Crystal	Space group	Case	experiment	Theory	Remark	Result
MnTiO4	#18	-	-	r²SCAN	-	largest atomic moment 2.42 μB; magnetisation 0.00 T; lead of parallel spins over the best other order -20 meV per magnetic atom
Li3SrCaPN4	#4	site: Sr	-	an estimate of Ce³⁺'s light (r²SCAN+U ΔSCF and a learned potential's force constants)	-	estimated Stokes shift of Ce³⁺ 0.28 eV; estimated width of each of Ce³⁺'s two emission bands at 300 K 219 meV
LiFeVO4	#62	ion: Fe, by: vacancy, directions: 1	-	r²SCAN+U (on a learned potential's structures, which DFT didn't relax again where its forces were small, with any size correction from that potential's own relaxations)	-	migration barrier for Fe by vacancies along the easiest path 1.37 eV
CoNi3Si4	#11	-	-	r²SCAN	-	energy of formation -0.47 eV/atom
Ba2PdPt	#11	-	-	r²SCAN	-	net moment 0.00 μB/atom
MnSnSb2	#122	-	-	r²SCAN+rVV10	-	density 5.32 g/cm³; energy above competing phases 122 meV/atom; cohesive energy 3.14 eV/atom
BiTeI	#156	-	optical gap = 0.39 eV (295 K, absorption)	HSE06	-	theoretical band gap 1.72 eV
Li31MnO8SeCl15	Cm	-	-	r²SCAN	-	volume 13.4 Å³/atom
Ti9O2N8	P-1	(114) surface	-	r²SCAN	-	surface energy 1.40 J/m2
Ni6RhCu	#225	-	-	r²SCAN	-	energy of formation 0.03 eV/atom
Cu3ScO6	C2/m	-	-	r²SCAN+U+rVV10	-	bulk modulus 100 GPa
La11AgTa4O28	#10	(1 2 -1) slab	-	r²SCAN	may be polar	surface energy 1.06 J/m2
In3AlN4	#31	(2 1 0) slab	-	the study of adsorption in HSE06+D4 (starting from r²SCAN's structures)	-	adsorption energy of O by HSE06+D4 1.63 eV; adsorption energy of S by HSE06+D4 -0.80 eV; adsorption energy of O less that of S by HSE06+D4 2.43 eV
Ba23HgSb8(BO3)8	#156	-	-	HSEsol	-	theoretical band gap with spin-orbit coupling 1.21 eV; density 5.20 g/cm³; energy above competing phases 14 meV/atom
Pd2CuGa	#139	(1 1 2) slab, sites: 1	-	RPA, on RPBE's structures	-	adsorption energy of H in the RPA -0.34 eV
L12 HfPt3	-	-	-	r²SCAN	-	theoretical band gap 0.00 eV
Na3Li(C2O4)2	#1	-	-	r²SCAN+rVV10	-	energy of formation -1.69 eV/atom
Na5WSbSe8	#43	(1 0 0) slab	-	r²SCAN+rVV10	-	surface energy 0.30 J/m2
SrPt	Fm-3m	-	-	HSE06	-	theoretical least direct gap 0.41 eV; theoretical band gap with spin-orbit coupling 0.24 eV
MnFe4Co2Al	Pmma	-	-	r²SCAN	-	largest atomic moment 3.33 μB; magnetisation 0.00 T; size of the spin polarisation at Fermi level 0.00 %; lead of parallel spins over the best other order -15 meV per magnetic atom
BaSc2ZrS6	#12	-	-	r²SCAN+rVV10	-	energy of formation -2.18 eV/atom
Sr3BN3	#123	-	-	r²SCAN	-	net moment 0.00 μB/atom
MgCdS2	R32	(10-14) surface	-	r²SCAN	-	surface energy 0.37 J/m2
Sr2(AsO4)Cl	#14	-	-	r²SCAN	-	volume 19.4 Å³/atom